ordered Mg<sub>0.5</sub>Cd<sub>0.5</sub>S (space group P-4m2) by AFQMC on the volume (against r2SCAN+rVV10) -> correction by AFQMC to the volume -0.3 %
TaNbO4 (space group C2/m) by DFT-r2SCAN -> volume 14 Å³ per atom
PbF<sub>2</sub> (space group Fm-3m) by DFT-r2SCAN -> computed least direct gap 5.07 eV [lab value: band gap = 5.0 eV (cubic)]
Ag2CdSiTeS3 (space group Cm) by a photovoltaic cell's simulation (drift-diffusion, with HSE06's gap and AMSET on r2SCAN's bands) -> cell efficiency under the lamp 15.6 %, fill factor under the lamp 71 %, short-circuit current per watt under the lamp 374 mA/W, open-circuit voltage under the lamp 0.59 V
Ba<sub>6</sub>Y<sub>2</sub>Al<sub>4</sub>O<sub>15</sub> (space group P2/c) by DFT-r2SCAN -> bulk modulus 104 GPa [lab value: Ba6Y2Al4O15 (phase not stated): bulk modulus = 89.8 GPa (ceramic)]
La<sub>2</sub>NiSnO<sub>6</sub> (space group P2<sub>1</sub>/c) by DFT-r2SCAN -> density 7.09 g/cm³, energy above competing phases 6 meV/atom, cohesive energy 5.96 eV/atom
CuP<sub>4</sub>Se<sub>4</sub>I (space group Cmce) by r2SCAN+rVV10 -> volume 27 Å³ per atom
α′-Ga<sub>2</sub>S<sub>3</sub> (space group Cc) by DFT-HSE06 -> volume 22 Å³ per atom [lab value: volume = 21.34 Å³/atom (294 K, diffraction)]
Pb<sub>3</sub>SnTe<sub>4</sub> (space group R-3m) by r2SCAN+rVV10 -> shear modulus 28.4 GPa, Young's modulus 70 GPa
Sr<sub>5</sub>(BO<sub>3</sub>)<sub>3</sub>I (space group C222<sub>1</sub>) by PBE0 -> formation energy -2.8 eV per atom
ZnCr2F12 (space group P-1) by r2SCAN+rVV10 (remark: the magnetic order is undecided) -> largest atomic moment 0.83 μB, magnetisation 0.13 T, lead of parallel spins over the best other order 0.0 meV per magnetic atom
CaCo<sub>2</sub>As<sub>2</sub> (space group I4/mmm) by DFT-r2SCAN (remark: not an altermagnet) -> spin polarisation of a current along its best direction 0.00 %, largest altermagnetic splitting 0.00 eV, mean altermagnetic splitting 0.000 eV